First-principles data

Crystal  Symmetry  System  Theory  Remark  Result  lab value
Ru2IrCo3Ni2  Pmmm  -0.75% biaxial strain in the (001) plane  LDA  -  D(E) averaged from about 0.2 eV below to about 0.2 eV above E_F 1.393 states/eV per atom; DOS spin polarization near E_F -12.99 %; maximum atom-resolved spin moment 1.271 μ_B  -
hexagonal Hf6AlGaP  No. 174  -  PBEsol  -  cell volume per atom 18.9 Å^3/atom  -
tetragonal Hf2Co2Ag  No. 127  -  PBEsol  -  minimum optical phonon frequency ω_min at the Γ point (imaginary modes negative) 71.95 cm⁻¹  -
tetragonal CuMn2InS4  No. 121  -  SevenNet-0 (machine-learned potential)  -  cell volume per atom 21.8 Å^3/atom  -
B2 MnPd  No. 221  ε_biax = -1.2% in the (001) plane  PBEsol+DMFT  not the ground state  largest screened d-shell local moment in the paramagnetic phase 3.937 μ_B; highest instantaneous on-site magnetic moment of the d electrons 4.018 μ_B  -
rhombohedral Al3MoC4  No. 166  same cell size and shape as Ti3MoC4  vdW-DF-cx  -  D(E) averaged from about 0.2 eV below to about 0.2 eV above E_F 0.404 states/eV per atom  -
rhombohedral ZnHfO3  No. 148  at 6 GPa  r2SCAN  -  cell volume per atom 11.1 Å^3/atom  -
NaSbTe2  C2/c  -  LDA  -  minimum optical phonon frequency ω_min at the Γ point (imaginary modes negative) 23.75 cm⁻¹  -
monoclinic InNbS3  No. 11  ε_biax = +1% in the (100) plane, all other strains zero  rev-vdW-DF2  -  D(E) averaged from about 0.2 eV below to about 0.2 eV above E_F 0.202 states/eV per atom; strain energy 1.460 meV/atom; average in-plane stress (tensile positive) 1.315 GPa  -
orthorhombic Co4Al3Ni  No. 71  -  r2SCAN  -  theoretical density 6.743 g cm⁻³; mean nearest-neighbor separation 2.447 angstrom; a-axis lattice constant 2.880 angstrom; lattice parameter b 3.984 angstrom; lattice constant c 16.11 angstrom; mean Al-site bond distance (CN = 12) 2.591 angstrom  -
trigonal Cs2LiVI6  No. 164  uniaxial [0001] strain of +3%  r2SCAN  -  cell volume per atom 41.2 Å^3/atom  -
tetragonal fluorine  No. 139  -  r2SCAN  -  calculated band gap 0.00 eV  -
α-chromium  -  -  optPBE-vdW  -  cell volume per atom 11.6 Å^3/atom  volume = 11.99 Å³/atom (diffraction)
Ba2Y2Ge2O  I4/mmm  -  PBEsol  -  E_form -1.46 eV atom⁻¹  -
monoclinic ZnFe2Se4  No. 12  -  r2SCAN  doubtful: the cell isn't fully relaxed; without LO-TO splitting  ω_max(Γ) 323 cm⁻¹  -
hexagonal Sc5Ge3  No. 193  ε_biax = +3% in the (0001) plane  r2SCAN  -  average in-plane stress (tensile positive) 6.468 GPa  -
Sr3Ca3HfO8  C2/m  +2% uniaxial strain along [001]  B1WC  -  calculated minimum vertical band gap 5.281 eV  -
TaCo2  Fd-3m  no spin  WC  -  cell volume per atom 12.2 Å^3/atom  TaCo2 (Fd-3m): volume = 12.59 Å³/atom (diffraction)
Cu3AsS3Se  Amm2  -  vdW-DF2  doubtful: it includes the strain energy of another functional's geometry  energy per atom referenced to the Cm atomic arrangement 1.179 meV/atom  -
trigonal Cd2Pb2Se3Te  No. 156  same cell size and shape as Cd2Hg2Se3Te  PBEsol  -  E_onset (α = 10 μm⁻¹) 1.559 eV; reflectance R at λ = 589 nm 39.23 %; n at 589 nm 4.063; extinction coefficient k at 589 nm 1.054; n at 193 nm 1.395; extinction coefficient k at 193 nm 2.176  -
trigonal TiMo3Co8  No. 156  -  PET-OMat-S (machine-learned potential)  -  minimum optical phonon frequency ω_min at the Γ point (imaginary modes negative) 33.15 cm⁻¹  -
tetragonal CaCoNiSi2  No. 131  -  LDA  doubtful: it includes the strain energy of another functional's geometry  energy per atom referenced to the I-4m2 atomic arrangement -2.055 meV/atom  -
tetragonal Ce2PdIn8  No. 123  uniaxial [100] strain of -1.5%  r2SCAN  -  calculated band gap 0.00 eV  unstrained Ce2PdIn8 (P4/mmm): band gap = 0 eV (a metal, no gap)
orthorhombic Ag2CdPbSSe3  No. 38  -  r2SCAN  -  D(E) averaged from about 0.4 eV below to about 0.4 eV above E_F 0.454 states/eV per atom  -